With HSE, we obtain for a neutral aluminum-site vacancy in SnAlS2 in R-3m (simulation box of 28 atoms) (remark: doubtful: the average over energy may be far from the value at the Fermi level itself, and can even change the other way) a density of states within about 0.4 eV of the Fermi level of 0.050 states/eV per atom.

With WC, we obtain for rubidium incorporated on the potassium sublattice in AuK2Br4 in P4/mmm (1-in-8 replacement) a density of states within about 0.4 eV of the Fermi level of 0.313 states/eV per atom.

With TM, we obtain for FeSi2 in P4/mmm a density of states within about 0.4 eV of the Fermi level of 0.391 states/eV per atom.

Measurements on Fe3O4 (Fd-3m) find an ordered moment of 3.82 μB (single crystal, for Fe, 298 K, A (tetrahedral) site, 1.2% Ti, room temperature uncertain). Calculations on h-Fe3O4 in Cmcm with GGA-PBEsol (remark: not the ground state; doubtful: the cells may be in different spin or electronic states, so their differences needn't come from the stated change) yield a density of states within about 0.4 eV of the Fermi level of 0.935 states/eV per atom, a spin polarisation near the Fermi level of -52.98 % and a largest spin moment on one atom of 3.478 μB.

With HSE, we obtain for aluminum incorporated on the silicon sublattice (next to 2 C) in SnSi3CGe3 in Pmm2 (with 8.33% aluminum) a density of states within about 0.4 eV of the Fermi level of 0.084 states/eV per atom.

With GGA-PBEsol, we obtain for Mo substituting for Co in Co2AlSi2 in P-3m1 (16.7% Mo) a density of states within about 0.4 eV of the Fermi level of 0.523 states/eV per atom.

Calculations on manganese incorporated on the nickel sublattice in In2NiY in Cmcm (1-in-8 replacement) with HSE yield a density of states within about 0.4 eV of the Fermi level of 0.357 states/eV per atom, a spin polarisation near the Fermi level of -7.05 %, a net spin moment of the cell of 3.907 μB and a largest spin moment on one atom of 4.320 μB.

With GGA-PBEsol, we obtain for thallium incorporated on the indium sublattice (site 2 of 3) in In5Hf6Sb in Cmmm (1-in-15 replacement) a density of states within about 0.4 eV of the Fermi level of 0.616 states/eV per atom.

With r²SCAN, we obtain for Cd substituting for In in ScZr9In2 in P4/mmm (1 in 8) a density of states within about 0.4 eV of the Fermi level of 1.035 states/eV per atom.

With r²SCAN, we obtain for CuCo3NbTa in R3m a density of states within about 0.4 eV of the Fermi level of 1.240 states/eV per atom.

With HSE, we obtain for a neutral iridium-site vacancy (site 1 of 3) in Ir5Sr2Ge4 in Fmmm (simulation box of 33 atoms) a density of states within about 0.4 eV of the Fermi level of 0.296 states/eV per atom.

Calculations on In3Au4Sb in I4/mmm with OFR2 (remark: doubtful) yield a density of states within about 0.4 eV of the Fermi level of 0.347 states/eV per atom.

With HSE, we obtain for germanium incorporated on the thallium sublattice in Tl2CuAgCl6 in I4/mmm (1-in-8 replacement) a density of states within about 0.4 eV of the Fermi level of 0.196 states/eV per atom.

With PBEsol+SOC, we obtain for Cd substituting for Al (next to 6 Al and 8 Fe) in Fe2NiAl3 in P4/mmm (1 in 12) a density of states within about 0.4 eV of the Fermi level of 0.827 states/eV per atom, a net spin moment of the cell of 4.364 μB, a largest spin moment on one atom of 0.592 μB and a largest orbital moment on one atom, in size of 0.033 μB.

Experiment gives Mn3Ge (P63/mmc) an ordered moment of 2.2 μB (for Mn, give or take 0.1, at 10 K, by polarised neutron diffraction, on a single crystal). Calculations on Mn3Ge in P63/mmc with GGA-PBEsol yield a density of states within about 0.4 eV of the Fermi level of 1.229 states/eV per atom, a spin polarisation near the Fermi level of 40.01 % and a largest spin moment on one atom of 1.462 μB.

Calculations on Y2CaTe3 in P-3m1 with MS0 yield a density of states within about 0.4 eV of the Fermi level of 0.372 states/eV per atom.